CdTe (space group P3m1, trigonal), neutral Cd-on-Te antisite defect (CdTe), 36-atom host supercell, Cd-rich regime by PBE (remark: doubtful) => E_form 1.92 eV
Cs2SiF6(110) surface (space group Fm-3m, cubic), d_slab = 12.5 Å by HSE06@PBE => valence band maximum below the vacuum level 9.53 eV
C49 TiSi2(001) surface, d_slab = 7.1 Å by LDA => D(E) averaged from about 0.2 eV below to about 0.2 eV above E_F 0.459 states/eV per atom
PdCo2 (space group P-3m1, trigonal) by MEAM (force field) => atomic volume 12.5 Å³ per atom
Ge2STe (space group Cm), (010) surface, 12.1 Å film by HSE06 => electron affinity 3.93 eV
W4Se5S3 (space group Cm), neutral S vacancy (site 1 of 3), 24-atom cell by HSE03 => calculated largest spacing between adjacent energy levels near the Fermi level 0.942 eV, calculated gap between the highest occupied and lowest unoccupied levels 0.942 eV
NbTaY2O8 (space group C2, monoclinic), neutral vacant Y site (VY) (site 2 of 2), calculated in a cell of 24 atoms by PBEsol (remark: doubtful: the moment doesn't fit the electron count, so bands are partly filled on this k-mesh) => net μ_spin per cell 1.573 μ_B, maximum spin magnetic moment on a single atom 0.199 μ_B
NbWCSi (space group Pmm2), As substituting for Si, 1 in 8 by PBEsol => D(E) averaged from about 0.4 eV below to about 0.4 eV above E_F 0.429 states/eV per atom
HfZrS3Te (space group P3m1), Nb substituting for Hf, 1 in 4 by r2SCAN+D3(BJ) (remark: doubtful) => D(E) averaged from about 0.4 eV below to about 0.4 eV above E_F 0.282 states/eV per atom
ZrPtSi (space group F-43m), (110) surface, 4.3 Å film by PBE => surface energy per unit area 1.85 J m⁻²
rhombohedral Ni3C(10-10) surface, d_slab = 3.9 Å by LDA => D(E) averaged from about 0.2 eV below to about 0.2 eV above E_F 1.083 states/eV per atom
FeAl3Co4 (space group Im-3m, cubic), neutral vacant Fe site (VFe), calculated in a cell of 32 atoms by PBE => net μ_spin per cell 12.65 μ_B, maximum spin magnetic moment on a single atom 2.654 μ_B
NbTaAl2O8 (space group Cm, monoclinic) by PBE (remark: doubtful) => hole effective mass (harmonic mean over directions) 1.325 m₀
CsCl-type SiRu (space group Pm-3m), (110) surface, 10.3 Å film by PBEsol => work function Φ 5.01 eV
1T-NiTe2, neutral Ni-on-Te antisite defect (NiTe), calculated in a cell of 27 atoms by PW91 => D(E) averaged from about 0.4 eV below to about 0.4 eV above E_F 0.649 states/eV per atom
Zr2Hf3C2N3 (space group R3m, rhombohedral) by PBE => formation energy per atom -1.48 eV atom⁻¹
YAlGe (space group Cmcm) by PBEsol => lattice parameter along the a axis 4.029 Å, length of lattice vector b 10.31 Å, unit cell dimension c 5.727 Å, ρ 5.261 g/cm3, average nearest-neighbour interatomic distance 2.771 Å, closest atom–atom distance 2.700 Å [experiment: a = 4.05, b = 10.44, c = 5.765 Å (cell quoted from a 1990 structure determination, on the paper's own axes)]
SnSi2CGe2 (space group P3m1), Ga substituting for Si (next to 4 Ge), 25% Ga by r²SCAN => calculated gap between the highest occupied and lowest unoccupied levels 0.000 eV
A-type Gd2O3 by PBEsol => formation energy per atom -3.56 eV atom⁻¹ [experiment: Gd2O3 (Ia-3): formation enthalpy -3.7869 eV/atom (298.15 K)]
CoPt3Ni2 (space group P4/mmm), (110) surface, 3.8 Å film by PBEsol => total magnetic moment per atom 0.82 μB/atom
WNb(010) surface (space group Cmmm, orthorhombic), d_slab = 20.5 Å by SevenNet-0 (machine-learned potential) => surface energy per unit area 2.64 J m⁻²
VTaO5(100) surface (space group Pmn2_1, orthorhombic), d_slab = 7.5 Å by PBE => electron affinity 4.83 eV
Nb3C2N (space group P6_322, hexagonal) by PBE => formation energy per atom -0.73 eV atom⁻¹
Cs2GeCl6(111) surface (space group Fm-3m, cubic), d_slab = 5.9 Å by PET-OMat-S (machine-learned potential) => surface energy per unit area 0.05 J m⁻²
Pb2OFCl(110) surface (space group Cmme, orthorhombic), d_slab = 5.3 Å by SevenNet-l3i5 (machine-learned potential) => surface energy per unit area 0.28 J m⁻²
Co3Mo(111) surface (space group Pm-3m, cubic), d_slab = 8.2 Å by PBEsol => work function Φ 5.24 eV
Zn3Cd2MgO6 (space group P3m1, trigonal), Al on the Zn site (AlZn) (site 2 of 3), sublattice concentration 1/9 by LDA (remark: doubtful: it includes the strain energy of another functional's geometry) => ΔE_sub -3.83 eV
VC, film with its surfaces parallel to the (001) planes, around 8 Å in thickness by r²SCAN => work function Φ 4.18 eV
TiZrHf2O8 (space group Pm, monoclinic), neutral vacant O site (VO) (next to 1 Ti), calculated in a cell of 24 atoms by mBJ => calculated largest spacing between adjacent energy levels near the Fermi level 2.822 eV, calculated gap between the highest occupied and lowest unoccupied levels 1.119 eV
Zr2TiHfO8 (space group I-42m, tetragonal), neutral vacant O site (VO) (3-fold site), 24-atom cell, μ_i = μ_i(pure element) by r²SCAN => E_form 6.18 eV
Al4GaInN6 (space group Cm, monoclinic), neutral vacant Al site (VAl) (site 2 of 4), 36-atom cell, μ_i = μ_i(pure element) by PBEsol => E_form 9.31 eV
Mn2CsP2(101) surface (space group I4/mmm, tetragonal), d_slab = 11.1 Å by PBE => surface energy per unit area 0.76 J m⁻²